Computed values

formula, space group, system, functional, remark, result, lab value
Hf3SnCGe3, P3m1, -, GGA-PBEsol, doubtful: it relaxed to a cell whose proportions differ from the given one's by over 8%, lowest optical phonon at the zone centre (negative if imaginary) -43.91 cm⁻¹, -
Sn4GeSe5, R-3m, -, GAM, -, lowest optical phonon at the zone centre (negative if imaginary) -103.4 cm⁻¹, -
AgSrBa, I4mm, -, HSE, -, lowest optical phonon at the zone centre (negative if imaginary) 52.76 cm⁻¹, -
NiO2, R-3m, -, r2SCAN+D3(BJ), -, lowest optical phonon at the zone centre (negative if imaginary) 531.6 cm⁻¹, -
WC-type MoP, -, +1.6% [1-100] uniaxial strain, LDA, -, lowest optical phonon at the zone centre (negative if imaginary) 410.1 cm⁻¹, -
SiBr4, I-42m, under an applied pressure of 2 GPa, vdW-DF2, -, lowest optical phonon at the zone centre (negative if imaginary) 59.10 cm⁻¹, -
ZnNi2Pt, I-4m2, -, r²SCAN, -, lowest optical phonon at the zone centre (negative if imaginary) 147.8 cm⁻¹, -
two-layer pseudowollastonite (CaSiO3), -, -, GGA-PBEsol, -, lowest optical phonon at the zone centre (negative if imaginary) 64.69 cm⁻¹; mean electronic relative permittivity 2.910; long-wavelength refractive index (mean over directions) 1.706, "refractive index 1.611 (pseudowollastonite, at 589 nm)"
LiSnAs, R-3m, -1% biaxial strain in the (10-10) plane, r²SCAN, -, lowest optical phonon at the zone centre (negative if imaginary) 59.89 cm⁻¹, -
MgTi2Hf, P4/mmm, -, GGA-PBEsol, -, lowest optical phonon at the zone centre (negative if imaginary) 149.3 cm⁻¹, -
InCdRbBr6, P312, -, r²SCAN, -, lowest optical phonon at the zone centre (negative if imaginary) 36.26 cm⁻¹; mean electronic relative permittivity 3.031; long-wavelength refractive index (mean over directions) 1.741; birefringence (extraordinary less ordinary index) -0.147, -
Na2CsAs, Fm-3m, -, SOGGA, -, lowest optical phonon at the zone centre (negative if imaginary) 64.40 cm⁻¹; birefringence (extraordinary less ordinary index) 0.000, -
Al3GaAs4, P-43m, +3% isotropic strain within the (001) plane, r²SCAN, -, lowest optical phonon at the zone centre (negative if imaginary) 99.99 cm⁻¹; mean lattice thermal conductivity at 300 K 41.77 W/(m K); lattice thermal conductivity across the c axis at 300 K 42.26 W/(m K); lattice thermal conductivity along the c axis at 300 K 40.78 W/(m K); mean lattice thermal conductivity at 300 K with a single isotope of each element 42.50 W/(m K), -
Fe2KIO6, R3, -, HISS, -, lowest optical phonon at the zone centre (negative if imaginary) 96.06 cm⁻¹, -
PbNb2C, P63/mmc, constrained to the Nb2GaC lattice, PET-OMat-S (machine-learned potential), -, lowest optical phonon at the zone centre (negative if imaginary) 70.32 cm⁻¹, -
wurtzite BP, -, +3% [11-20] uniaxial strain, r²SCAN, -, lowest optical phonon at the zone centre (negative if imaginary) 221.6 cm⁻¹; mean lattice thermal conductivity at 300 K 323.6 W/(m K); lattice thermal conductivity across the c axis at 300 K 335.9 W/(m K); lattice thermal conductivity along the c axis at 300 K 298.9 W/(m K); mean lattice thermal conductivity at 300 K with a single isotope of each element 348.5 W/(m K), "unstrained BP (F-43m): thermal conductivity 350 W/(m K) (300 K), thermal conductivity 490 W/(m K) (295 K, time-domain thermoreflectance); unstrained BP (zincblende, F-43m): thermal conductivity 4.6 W/(cm K)"
stannite SnCdCu2S4, -, under an applied pressure of 1.5 GPa, PET-MAD-S 1.6 (machine-learned potential), -, lowest optical phonon at the zone centre (negative if imaginary) 59.43 cm⁻¹, -
Sc2O2Se, P-3m1, -, GGA-PBEsol, -, lowest optical phonon at the zone centre (negative if imaginary) 150.0 cm⁻¹; mean electronic relative permittivity 7.353; long-wavelength refractive index (mean over directions) 2.712, -
Si3Te4, R-3m, -, r2SCAN+rVV10, -, lowest optical phonon at the zone centre (negative if imaginary) 37.65 cm⁻¹, -
α-cristobalite GeO2, P41212, +3% isotropic strain within the (110) plane, r2SCAN+D3(BJ)-ATM, -, lowest optical phonon at the zone centre (negative if imaginary) 72.57 cm⁻¹; mean electronic relative permittivity 2.763; long-wavelength refractive index (mean over directions) 1.662, unstrained GeO2 (P42/mnm): electronic permittivity 4.4 (along c); unstrained GeO2 (amorphous): refractive index 1.6 (glass)
BaHOCl, P63mc, -, r²SCAN, -, lowest optical phonon at the zone centre (negative if imaginary) 29.83 cm⁻¹; mean electronic relative permittivity 2.652; long-wavelength refractive index (mean over directions) 1.628; birefringence (extraordinary less ordinary index) -0.022, -
Ti2GeN, R-3m, -, LDA, -, lowest optical phonon at the zone centre (negative if imaginary) 124.8 cm⁻¹, -
AlIn4N5, R3m, -, GGA-PBEsol, -, lowest optical phonon at the zone centre (negative if imaginary) 53.88 cm⁻¹, -
chalcopyrite SnZnAs2, -, "(001)-plane biaxial strain: +1%, cell clamped out of plane", HSE, -, lowest optical phonon at the zone centre (negative if imaginary) 67.98 cm⁻¹, -
Sr2CaO3, P-3m1, -1% biaxial strain in the (0001) plane, PET-OMat-S (machine-learned potential), -, lowest optical phonon at the zone centre (negative if imaginary) 95.36 cm⁻¹; mean lattice thermal conductivity at 300 K 6.747 W/(m K); lattice thermal conductivity across the c axis at 300 K 6.556 W/(m K); lattice thermal conductivity along the c axis at 300 K 7.128 W/(m K); mean lattice thermal conductivity at 300 K with a single isotope of each element 6.771 W/(m K), -
SnAg, P21/m, -, HSE, -, lowest optical phonon at the zone centre (negative if imaginary) 31.60 cm⁻¹, -
CdAg2GeS2Te2, Fmm2, -, LDA, -, lowest optical phonon at the zone centre (negative if imaginary) 16.17 cm⁻¹, -
Ta3Nb, Immm, under an applied pressure of 8 GPa, HSE, -, lowest optical phonon at the zone centre (negative if imaginary) 104.6 cm⁻¹, -
Rh2WMg, P4/mmm, -, PET-OMAD-S (machine-learned potential), -, lowest optical phonon at the zone centre (negative if imaginary) 136.6 cm⁻¹, -
HfO2, P42/nmc, +4.5% [001] uniaxial strain, GGA-PBEsol, -, lowest optical phonon at the zone centre (negative if imaginary) 51.20 cm⁻¹, -
Cu3AsSe3S, R3m, under an applied pressure of 2 GPa, GGA-PBEsol, -, lowest optical phonon at the zone centre (negative if imaginary) 54.58 cm⁻¹, -
Cs3RbLi2P2, Pm, -3% uniaxial strain along [100], GGA-PBEsol, -, lowest optical phonon at the zone centre (negative if imaginary) 38.86 cm⁻¹, -